Q: What does PBEsol give for HfGeSi4N8 (I-4) (+1.5% uniaxial strain along [001])?
A: The m_e* is 0.50 m0.

Q: What does revPBE give for InCoNi (P6_3/mmc, hexagonal)?
A: The DOS near E_F (about ±0.2 eV) is 1.268 states/eV per atom, the spin polarization near the Fermi level is -49.07 % and the maximum local spin moment is 0.915 μB.

Task: estimate the HSE06@PBE result for HfGeTe4 (Cmc21).
Answer: computed min. direct gap 0.589 eV

Task: estimate the PET-OMat-S+D3(BJ) (machine-learned potential) result for SnCl4 (C2/c).
Answer: volume per atom 27.3 Å^3/atom

Q: What does PBEsol give for HfAl2CaO6 (P4/mmm, tetragonal) (remark: doubtful: it includes the strain energy of another functional's geometry)?
A: The enthalpy of formation is -3.05 eV per atom.

Q: What does PET-OMat-S (machine-learned potential) give for Lu3Mn3Ga2Si (P-6)?
A: The elastic stiffness coefficient c44 is 72.73 GPa.

Task: estimate the PBE result for Mn2SeTe (P-6m2, hexagonal) ((0001)-plane biaxial strain: +1.6%).
Answer: volume per atom 21.5 Å^3/atom

Task: estimate the r2SCAN result for ZnCd2NiMg2 (F222, orthorhombic) (+2% strain applied along the [100] axis).
Answer: DOS near E_F (about ±0.4 eV) 0.284 states/eV per atom, E_strain 0.987 meV per atom and σ_uniaxial (tensile > 0) 1.266 GPa

Task: estimate the PBEsol result for AlGaAsSb (R3m, rhombohedral).
Answer: enthalpy of formation -0.23 eV per atom

Task: estimate the r2SCAN result for orthorhombic perovskite sodium trifluorozincate ((001) biaxial strain, ε_∥ = +3%, ε_⊥ = 0) (remark: doubtful).
Answer: reciprocal of the direction-averaged inverse hole effective mass 1.600 m0

Task: estimate the r2SCAN result for strontium hafnium oxide (P4/mbm, tetragonal) (+0.75% strain applied along the [110] axis).
Answer: cell length a 5.758 angstrom, c lattice constant 4.130 angstrom, density 7.619 g/cm3, average nearest-neighbour interatomic distance 2.183 angstrom, minimum distance from Sr to its nearest neighbors 2.642 angstrom and maximum first-shell Sr–neighbour separation r_max 2.879 angstrom
Measurements on unstrained SrHfO3 (orthorhombic perovskite, Pnma) find a density of 7.6 g/cm³.

Task: estimate the r2SCAN result for PbSrAsI (Pmm2, orthorhombic) (at 0.5 GPa).
Answer: computed min. direct gap 1.290 eV

Q: What does PBE+D3(BJ) give for CdCl2 (P-4m2)?
A: The static relative permittivity is 8.2.

Task: estimate the revPBE result for Cu2TaZr (P4mm, tetragonal) (at 4 GPa).
Answer: volume per atom 16.1 Å^3/atom

Task: estimate the MACE-MPA-0 (machine-learned potential) result for AlGa2ScO6 (P-6m2, hexagonal).
Answer: bulk modulus K 170 GPa

Q: What does PBE give for HfAl2SrO6 (Imm2, orthorhombic)?
A: The computed min. direct gap is 4.162 eV.

Q: What does LDA give for ZnMgO2 (P4mm, tetragonal) (-0.75% strain applied along the [001] axis)?
A: The computed min. direct gap is 2.958 eV.
In experiments on ZnMgO2 (alloy, P63mc), the band gap is 4.5 eV (film).

Task: estimate the r2SCAN result for Al2InP2As (P3m1, trigonal).
Answer: computed E_g 1.71 eV

Q: What does PBEsol give for CoRh (P-6m2, hexagonal) ((0001)-plane biaxial strain: -2%)?
A: The net magnetization is 1.20 μB/atom.

Q: What does MACE-MPA-0 (machine-learned potential) give for Co6MgP4 (P-6m2, hexagonal)?
A: The enthalpy of formation is -0.63 eV per atom.

Task: estimate the PBE result for niobia (Pmmn, orthorhombic) ((001)-plane biaxial strain: -1.2%).
Answer: computed min. direct gap 3.089 eV
When unstrained Nb2O5 (orthorhombic, Pbam) is measured, the band gap is 3.5 eV.

Task: estimate the PET-OMAD-S (machine-learned potential) result for NbNaS2 (P6_3/mmc, hexagonal).
Answer: lowest zone-centre optic mode frequency (negative when imaginary) 51.74 cm^-1

Task: estimate the PBE result for alpha-elemental tin (Fd-3m, cubic).
Answer: DOS near E_F (about ±0.2 eV) 0.083 states/eV per atom, isotropic shear modulus μ (Hill approximation) 20.41 GPa, Young's modulus E in the Hill approximation 51.62 GPa, elastic stiffness coefficient c11 55.73 GPa, elastic stiffness coefficient c12 26.93 GPa and elastic stiffness coefficient c44 25.78 GPa
Measurements on it find a C11 of 69 GPa (semiconducting form), a C12 of 29.3 GPa (gray tin) and a C44 of 36.2 GPa (gray tin, 300 K). Measurements on Sn (I41/amd) find a Young's modulus of 55 GPa (polycrystal, rolled). Measurements on Sn (tetragonal, I41/amd) find a shear modulus of 20.4 GPa (polycrystal).

Q: What does GW (G0W0@PBE) give for thallium arsenic selenide (R3m, rhombohedral) (at 1 GPa)?
A: The computed E_g is 0.98 eV.
As measured, Tl3AsSe3 (R3m) at ambient pressure has a band gap of 1.3 eV.

Q: What does PET-MAD-S 1.6+D3(BJ) (machine-learned potential) give for CaCdF2I2 (R-3m)?
A: The elastic stiffness coefficient c11 is 29.55 GPa, the elastic stiffness coefficient c12 is 6.27 GPa, the elastic stiffness coefficient c13 is 5.69 GPa, the elastic stiffness coefficient c33 is 42.35 GPa and the elastic stiffness coefficient c44 is -22.70 GPa.

Q: What does PET-OMat-S (machine-learned potential) give for Sn2Os3La (P6/mmm, hexagonal)?
A: The elastic stiffness coefficient c44 is 70.83 GPa, the Poisson's ratio (Hill) is 0.346, the longitudinal acoustic velocity (polycrystalline average) is 4.235 km s⁻¹, the transverse elastic wave velocity in the polycrystal is 2.054 km s⁻¹ and the θ_D from the mean sound velocity is 251.7 K.

Task: estimate the PBEsol result for copper (Fm-3m, cubic).
Answer: DOS near E_F (about ±0.2 eV) 0.299 states/eV per atom, mean magnitude of the group velocity on the Fermi surface 10.86 10⁵ m/s, isotropic shear modulus μ (Hill approximation) 60.02 GPa, Young's modulus E in the Hill approximation 160.9 GPa, elastic stiffness coefficient c11 208.9 GPa and elastic stiffness coefficient c12 147.4 GPa
When Cu (Fm-3m) is measured, the shear modulus is 48 GPa (bulk), the Young's modulus is 129.8 GPa (fcc), the C11 is 168 GPa (fcc, single crystal) and the C12 is 122.1 GPa (fcc).

Q: What does r2SCAN give for Mo4NbTi (P2/m, monoclinic) (at 6 GPa)?
A: The computed E_g is 0.00 eV.

Task: estimate the PBEsol result for lithium metaaluminate (P6_3/mmc, hexagonal) (remark: doubtful: it includes the strain energy of another functional's geometry).
Answer: structural energy difference relative to the P3m1 form -59.03 meV per atom

Q: What does rev-vdW-DF2 give for ZnSn3O4 (P4mm)?
A: The m_e* is 0.57 m0.

Task: estimate the PBEsol result for Sn2CoCu5 (Pmm2, orthorhombic) (at 10 GPa).
Answer: computed E_g 0.00 eV

Q: What does r2SCAN give for Ta2ZrC3 (P-3m1, trigonal)?
A: The cell length a is 3.213 angstrom, the c lattice constant is 15.74 angstrom, the density is 11.54 g/cm3, the average nearest-neighbour interatomic distance is 2.258 angstrom, the minimum distance from Zr to its nearest neighbors is 2.308 angstrom and the maximum first-shell Zr–neighbour separation r_max is 2.338 angstrom.